DFT results

Compound; Space group; measured; Theory; Volume [Å³ per atom]
ThRhIn5; P4/mmm; -; DFT-r2SCAN; 23.9
Hf4CN2S2; P-3m1; -; DFT-PBEsol; 14.4
LiIrAuIn4; P4/mmm; -; DFT-PBE; 20.6
MgTi2RuH4; P4/mmm; -; DFT-PBEsol; 9.1
KCuO; Pnma; KCuO (I-4m2): volume 19.82 Å³/atom (diffraction); DFT-HSE06; 21.3
PON; P-62c; -; DFT-PBEsol; 14.8
Ho3TaO7; C2221; -; DFT-r2SCAN; 13.1
LiYRuH6; F-43m; -; DFT-r2SCAN; 8.9
HfV2; I41/amd; HfV2 (Fd-3m): volume 16.97 Å³/atom (diffraction); DFT-r2SCAN; 16.8
InSb2Te; R-3m; -; DFT-PBE; 30.1
Cs3CdI4Cl; I4/mcm; -; r²SCAN+rVV10; 44.0
K2NbVO6; Amm2; -; DFT-r2SCAN; 12.8